As measured, La2Ni2In (P4/mbm) has a band gap of 0 eV (tetragonal Mo2FeB2 type, metallic, no gap).
Task: estimate the DFT (PBEsol) result for La2Ni2In in P4/mbm.
Answer: calculated band gap 0.00 eV

In the lab, unstrained Si3N4 (amorphous) shows a band gap of 5.0 eV (approximate value).
Task: estimate the WC result for beta-silicon nitride (+2.25% axial strain in the [0001] direction).
Answer: calculated band gap 3.52 eV

Task: estimate the HSE06 hybrid DFT result for hexagonal HfLa$_2$N$_2$S$_2$ in No. 187.
Answer: calculated band gap 0.92 eV

When Al0.75Ga0.25N (alloy, wurtzite, P63mc) is measured, the band gap is 5.25 eV (film, 300 K, deep-UV photoluminescence).
Q: What does HSE06 hybrid DFT give for triclinic Al$_3$GaN$_4$ in No. 1 (Cm-type order, 42% pairs of dissimilar atoms)?
A: The calculated band gap is 4.91 eV.

Q: What does r2SCAN meta-GGA give for tetragonal Ge$_2$O$_6$SnZr in No. 107 (pressure: 6 GPa)?
A: The calculated band gap is 1.80 eV.

Q: What does DFT (PBE) give for monoclinic Au$_2$Ni$_3$Sn$_2$ in No. 8 (-2.4% axial strain in the [010] direction)?
A: The calculated band gap is 0.00 eV.

Task: estimate the HSE06 hybrid DFT result for Sr2HfRuO6 in I4/m.
Answer: calculated band gap 0.00 eV

Task: estimate the PBE0 result for triclinic ZnGa$_2$S$_4$ (zinc thiogallate) in No. 1.
Answer: calculated band gap 3.56 eV

Task: estimate the HSE06@PBE result for rhombohedral Ge$_2$N$_4$Zr in No. 160.
Answer: calculated band gap 1.97 eV

Q: What does DFT (PBEsol) give for hexagonal B$_3$Ru$_2$ in No. 194 (-1% (0001) biaxial strain)?
A: The calculated band gap is 0.00 eV.

Q: What does DFT (PBE) give for a two-dimensional crystal of HfS$_4$W (keeping the WMoS$_4$ lattice)?
A: The calculated band gap is 0.00 eV.

Q: What does HSE06@PBE give for tetragonal BaO$_6$PbSn$_2$ in No. 123?
A: The calculated band gap is 2.84 eV.

Task: estimate the GW (G0W0 from PBE) result for MgCdZnTe3 in P3m1.
Answer: calculated band gap 1.72 eV

Q: What does GLLB-SC give for tetragonal zircon BVO in No. 141 (pressure: 9 GPa)?
A: The calculated band gap is 3.17 eV.

Q: What does r2SCAN meta-GGA give for PbTiO3 in Pm-3m (at 20 GPa)?
A: The calculated band gap is 1.78 eV.

Task: estimate the r2SCAN meta-GGA result for monoclinic Bi$_2$Ni$_3$Sn$_2$ in No. 8.
Answer: calculated band gap 0.00 eV

In the lab, unstrained NiAl (CsCl structure, Pm-3m) shows a band gap of 0 eV (metallic, no gap).
Task: estimate the DFT (PBEsol) result for rhombohedral NiAl (nickel monoaluminide) in No. 166 (+1.5% (0001) biaxial strain).
Answer: calculated band gap 0.00 eV

Task: estimate the HSE06@PBE result for Ba2LaTaO6 in R-3 (-0.75% uniaxial strain along [0001]).
Answer: calculated band gap 5.31 eV

Task: estimate the HSE06@PBE result for cubic CsO4Cl in F-43m.
Answer: calculated band gap 7.22 eV

Q: What does HSE06 hybrid DFT give for monoclinic O$_9$Pb$_3$TiZr$_2$ in No. 6 (+1.6% (010) biaxial strain)?
A: The calculated band gap is 3.97 eV.

Experimentally, TiO2 (Pbcn) has a band gap of 3.18 eV (powder, nanostructure, valence-loss EELS and UV-VIS diffuse reflectance).
Task: estimate the vdW-DF-cx result for titania-II (-1.5% (010) biaxial strain).
Answer: calculated band gap 2.65 eV

Task: estimate the r2SCAN meta-GGA result for orthorhombic O$_6$Si$_2$Ti in No. 21.
Answer: calculated band gap 4.67 eV

Task: estimate the GFN1-xTB (tight binding) result for trigonal Mo$_2$SSe$_3$ in No. 156 (remark: doubtful: it relaxed to a cell whose proportions differ from the given one's by over 8%).
Answer: calculated band gap 0.80 eV

Experiment gives Mg0.5Zn0.5O (alloy) a band gap of 4.5 eV (film).
Q: What does HSE06@PBE give for orthorhombic MgO$_2$Zn in No. 31 (+1.6% (001) biaxial strain)?
A: The calculated band gap is 3.52 eV.